{"compound": "ZrY₂N₂S₂", "space_group": "P-6m2", "method": "PBE0@PBE", "theoretical smallest direct gap [eV]": 2.788}
{"compound": "Si₇Ge", "space_group": "P-43m", "system": "-2.4% biaxial strain in the (001) plane", "method": "Tersoff (force field)", "volume [Å³/atom]": 20}
{"compound": "Ga2AlN3", "space_group": "Cm", "system": "-0.75% biaxial strain in the (001) plane", "method": "PBE", "lattice constant a [Å]": 11.64, "lattice constant b [Å]": 3.164, "lattice constant c [Å]": 7.600, "density [g/cm³]": 5.119, "mean distance to the nearest neighbour [Å]": 1.923, "shortest distance from Al to its first shell of neighbours [Å]": 1.896}
{"compound": "Ni2In-type dirubidium sulfide", "method": "SevenNet-l3i5+D3(BJ) (machine-learned potential)", "formation energy [eV/atom]": -1.1, "experiment": "Rb2S (Fm-3m): formation enthalpy = -365 kJ/mol, or -1.26 eV/atom (298 K)"}
{"compound": "ZnMgO₂", "space_group": "Pmma", "system": "+2% biaxial strain in the (100) plane, other dimensions held", "method": "PBE+D3(BJ)", "energy relative to the unstrained cell [meV/atom]": 8.288, "mean in-plane stress, positive in tension [GPa]": 5.827}
{"compound": "h-boron nitride", "system": "-1.6% uniaxial strain along [0001]", "method": "LDA (VWN)", "theoretical band gap [eV]": 3.3, "experiment": "unstrained BN (hexagonal, P63/mmc): band gap = 5.9 eV"}
{"compound": "LuGa2AlS6", "space_group": "R3", "system": "+4.5% biaxial strain in the (0001) plane, other dimensions held", "method": "rev-vdW-DF2", "theoretical smallest direct gap [eV]": 0.829}
{"compound": "In2AlTe2S2", "space_group": "P3m1", "method": "PBE+D3(BJ)", "density of states at the Fermi level [states/eV per atom]": 0.424}
{"compound": "InYF₆", "space_group": "P4/mmm", "system": "+1.5% biaxial strain in the (110) plane, other dimensions held", "method": "r2SCAN", "remark": "doubtful", "hole mass (harmonic mean over directions) [m_e]": 3.661}
{"compound": "Sn2GeSiO8", "space_group": "I-4", "method": "PBE", "electron effective mass [m_e]": 0.19}
{"compound": "Sn₂AlN", "space_group": "P6₃/mmc", "method": "PBE", "density [g/cm³]": 6.038, "mean distance to the nearest neighbour [Å]": 2.618, "lattice constant a [Å]": 3.282, "lattice constant c [Å]": 16.42, "mean distance from the Al site to its 12 nearest neighbours [Å]": 3.250}
{"compound": "Hf₂BaCaO₆", "space_group": "Amm2", "method": "PBEsol", "remark": "doubtful", "hole mass (harmonic mean over directions) [m_e]": 1.945}
{"compound": "NbFePb₂O₆", "space_group": "Amm2", "method": "PBE", "density of states within about 0.2 eV of the Fermi level [states/eV per atom]": 0.260, "spin polarisation near the Fermi level [%]": -59.55, "largest spin moment on one atom [μB]": 3.623, "experiment": "PbFe0.5Nb0.5O3 (alloy, rhombohedral perovskite, R3): ordered moment = 0.8 μB (polycrystal, for Fe, 77 K, neutron diffraction)"}
{"compound": "Nb₂ZrN₃", "space_group": "P-3m1", "system": "at 8 GPa", "method": "PBE", "density of states within about 0.2 eV of the Fermi level [states/eV per atom]": 0.394}
{"compound": "tungstenite (tungsten(IV) sulfide)", "space_group": "P6₃/mmc", "method": "rev-vdW-DF2", "volume [Å³/atom]": 18, "experiment": "volume = 17.68 Å³/atom (diffraction)"}
{"compound": "Ga₄In₄S₃Se₅", "space_group": "P3m1", "system": "+4.5% shear strain between [1-100] and [0001]", "method": "r2SCAN+D3(BJ)", "electron effective mass [m_e]": 0.16}